First-principles data

Q: What does PBE give for an isolated sheet of BiSbS₃?
A: The calculated band gap E_g is 0.66 eV.

Task: estimate the PBE result for Sn₇Si₅ (#156) (biaxial ε_∥ = -2%, (0001) plane).
Answer: density of states within about 0.4 eV of the Fermi energy 0.156 states/eV per atom and average in-plane stress (σ_xx + σ_yy)/2 (tensile > 0) -2.007 GPa

Task: estimate the r2SCAN result for GeSi₂ (#164).
Answer: harmonic mean of the directional hole effective masses 0.182 m_e

Task: estimate the PBE result for YIn₂N₃ (#164) (remark: doubtful).
Answer: harmonic mean of the directional hole effective masses 0.653 m_e

Q: What does PBE give for ordered Mg₀.₂Hg₀.₈O (#160)?
A: The average volume per atom is 17.1 Å3/atom.

Q: What does PBE give for ZrSiO4 (P312)?
A: The average volume per atom is 23.7 Å3/atom.
As measured, ZrSiO4 (I41/amd) has a volume of 10.86 Å³/atom (diffraction).

Task: estimate the LDA result for alpha-Ta₂C (biaxial ε_∥ = -1.2%, (0001) plane) (remark: without LO-TO splitting).
Answer: highest optical phonon frequency at Γ 700 1/cm

Task: estimate the PBEsol result for AuAsP₂Se₇ (#5).
Answer: harmonic mean of the directional hole effective masses 0.839 m_e

Task: estimate the GW (G₀W₀@PBE) result for galena (PbS) (Fm-3m).
Answer: calculated direct band gap 0.766 eV
In the lab, it shows a smallest direct gap of 0.41 eV (rocksalt, 300 K).

Q: What does HSE06 give for ordered In₀.₇₅Ga₀.₂₅Bi (#215) (in the In₃GaSb₄ lattice)?
A: The calculated band gap E_g is 0.00 eV.

Q: What does HSE06@PBE give for ZnInAlO₄ (#74)?
A: The calculated band gap E_g is 3.53 eV.

Task: estimate the PBEsol result for rhombohedral double perovskite Ba₂BiSbO₆.
Answer: calculated band gap E_g 1.79 eV

Task: estimate the PBE result for Sr₃SnO (#221) (in the Ca₃SnO lattice).
Answer: density of states within about 0.2 eV of the Fermi energy 0.040 states/eV per atom

Task: estimate the PBE+D3 result for InAl₂P₃ (#44).
Answer: calculated band gap E_g 1.58 eV

Task: estimate the MACE-MPA-0 (machine-learned potential) result for Li2MnSiO4 (Fmm2) (-1% biaxial strain in the (100) plane).
Answer: average volume per atom 10.7 Å3/atom
In experiments on unstrained Li2MnSiO4 (Pmn21), the volume is 10.52 Å³/atom (295 K, diffraction).

Task: estimate the GFN1-xTB (tight binding) result for ordered Zr₀.₂₅Ti₀.₇₅O₂ (#115).
Answer: m_e* 1.15 m_e

Q: What does GW (G₀W₀@PBE) give for LiNbCl6 (R-3)?
A: The calculated direct band gap is 4.012 eV.

Q: What does BLYP give for cubic SrVO₃ (#221)?
A: The density of states within about 0.2 eV of the Fermi energy is 0.365 states/eV per atom and the spin polarization near E_F is 15.03 %.

Task: estimate the PBE+D3(BJ) result for ordered GeS₁.₇₅Se₀.₂₅ (#156) (+3% equibiaxial strain in (0001), other strain components zero).
Answer: average nearest-neighbour interatomic distance 2.466 Å, distance from sulfur to the closest atom in its first coordination shell 2.457 Å and longest center-to-vertex distance in the S coordination polyhedron 2.462 Å

Q: What does PET-OMat-S (machine-learned potential) give for ordered Ba₀.₅Sr₀.₅HfAu₂Bi₂ (#160)?
A: The average volume per atom is 29.8 Å3/atom.

Q: What does GFN1-xTB (tight binding) give for TiMo₂S₃Se₃ (#156) (remark: doubtful: it relaxed to a cell whose proportions differ from the given one's by over 8%)?
A: The bulk modulus B is 50 GPa.

Q: What does GW (G₀W₀@PBE) give for ordered In₀.₅GaAl₀.₅O₃ (#146) (biaxial ε_∥ = +2.4%, (0001) plane)?
A: The calculated direct band gap is 3.998 eV.

Q: What does rev-vdW-DF2 give for BAs (#187) (remark: doubtful)?
A: The harmonic mean of the directional hole effective masses is 0.299 m_e.

Task: estimate the PBE0 result for LaCeO₃ (#156).
Answer: net magnetic moment μ 0.20 μB per atom

Q: What does PBE give for VTaO₄ (#166)?
A: The largest local magnetic moment (spin contribution) is 1.902 Bohr magnetons and the harmonic mean of the directional hole effective masses is 2.342 m_e.

Task: estimate the PBE result for ordered Hf₀.₂₅Zr₀.₇₅O₂ (#47) (in the HfTi₃O₈ lattice).
Answer: calculated direct band gap 3.900 eV

Task: estimate the optB88-vdW result for β-brass (CuZn).
Answer: bulk modulus B 110 GPa
Measurements on it find a bulk modulus of 116.2 GPa (from measured elastic constants).

Q: What does LDA give for t-Te?
A: The average volume per atom is 31.1 Å3/atom.
Experiment gives it a volume of 33.77 Å³/atom (diffraction).

Q: What does PBE give for ordered Hf₀.₅Ti₀.₅SiO₄ (#119) (in the HfZrSi₂O₈ lattice)?
A: The average nearest-neighbour interatomic distance is 1.735 Å and the average distance from the Ti site to its 8 nearest neighbors is 2.180 Å.

Q: What does PBE give for ordered LiInSnSb₁.₅As₀.₅ (#42)?
A: The average volume per atom is 29.9 Å3/atom.

Q: What does LDA give for MoSi₃C₄ (#156) (remark: doubtful: it includes the strain energy of another functional's geometry)?
A: The heat of formation is -0.02 eV atom⁻¹.

Q: What does PBEsol give for antifluorite Rb₂O (#225)?
A: The min. optical phonon freq. at Γ (imag. as negative) is 106.7 1/cm, the mean electronic dielectric constant ε_∞ is 3.578, the long-wavelength index of refraction (isotropic average) is 1.892 and the extraordinary minus ordinary refractive index is 0.000.